MgCdSSe (P4/mmm, no. 123); r2SCAN; computed bandgap: 0.17 eV
zirconium oxide (Zr3O), (11-20) slab, about 11 Å thick, with Hf for the outermost Zr; HISS; computed bandgap: 0.00 eV
PtCoO2 delafossite; HSE06; computed bandgap: 0.00 eV [measured: band gap 0 eV (delafossite 3R, metallic, no gap)]
CaYCu2Ga4 (Amm2), (110) surface, 7.1 Å film; PBEsol; computed bandgap: 0.00 eV
LaIr2Al3 intermetallic (Cmcm, no. 63), (110) facet, 12.3 Å film; N12; computed bandgap: 0.00 eV
Ti5Se4 (I4/m), (101) surface, 9.7 Å film; PBEsol; computed bandgap: 0.00 eV
BaTa2O6 (C2/m), (110) surface, 14.3 Å film; HISS+SOC; computed bandgap: 6.52 eV [measured: bulk BaTa2O6 (orthorhombic): band gap 4.1 eV]
Hf2S3Se (P-3m1, no. 164), two-dimensional crystal, 1 layer; HSE06+D3; computed bandgap: 1.68 eV
ZnIn2Se2S2 (Cmm2, no. 35); HSE06; computed bandgap: 1.99 eV
HgAsP (R3m, no. 160); HSE06 (remark: doubtful); computed bandgap: 0.36 eV
nickel gallium germanide (Ni2GaGe2) (Pmmn, no. 59), (100) facet, 6.0 Å film; HISS+SOC; computed bandgap: 0.00 eV
MgBeZn2Te4 (P3m1); HSE06; computed bandgap: 2.58 eV
lanthanum yttrium scandium oxide (La4YSc3O12) (P-1, no. 2); HSE06; computed bandgap: 5.90 eV
Zr2TiGeO8(010) slab (Cmmm, no. 65), 10.0 Å film; HSE06; computed bandgap: 2.45 eV
Ti5SeS3 (Cm); TM; computed bandgap: 0.00 eV
rhombohedral La2CoMnO6(11-20) slab, 10.9 Å film; r2SCAN; computed bandgap: 0.56 eV
CoPTe(100) slab (Pca2_1, no. 29), 8.7 Å film; r2SCAN (remark: doubtful: the gap is so narrow that the bands may be crossed or inverted); computed bandgap: 0.02 eV
MoRh5Ga4 (P4/mmm); r2SCAN; computed bandgap: 0.00 eV
Al, (10-11) slab, about 11 Å thick, with In for the outermost Al; BEEF-vdW; computed bandgap: 0.00 eV
Hf2TiS2Se4 (C2/m); HSE06+D3; computed bandgap: 0.84 eV
YAgOSe(11-20) slab (R-3m, no. 166), 5.9 Å film; r2SCAN (remark: doubtful: the cells may differ in a second way, such as a distortion that only some of them made, so their differences needn't come from the stated change); computed bandgap: 1.79 eV
RuPt2Ni2Al5 intermetallic (P4mm, no. 99), (110) facet, 6.4 Å film; HSEsol+SOC; computed bandgap: 0.00 eV
calcium palladium platinum germanide (CaPdPtGe2) (P4/nmm, no. 129), (100) facet, 4.3 Å film; PBEsol; computed bandgap: 0.00 eV
WMn2Ga intermetallic (Fm-3m, no. 225); PBEsol+DMFT; computed bandgap: 0.00 eV